Crystal, Space group, Case, measured, Method, Theoretical E_g^dir [eV]
Re2S3Se, P-1, "2D sheet, 2 layers thick", -, N12-SX, 1.762
scheelite ScVO4, -, "(101) slab, 8.8 Å slab", "bulk ScVO4 (I41/amd): optical gap = 3.49 eV (77 K, lowest band of the luminescence excitation spectrum)", hybrid DFT (HSE06), 4.493
Si, P21/m, "(010) surface, 7.7 Å film, hydrogen-capped", "bulk Si (Fd-3m): smallest direct gap = 3.4 eV (298 K, at Γ)", DFT-PBEsol, 2.024
YSO, Cmce, "(110) surface, 7.7 Å film", -, HISS+SOC, 3.654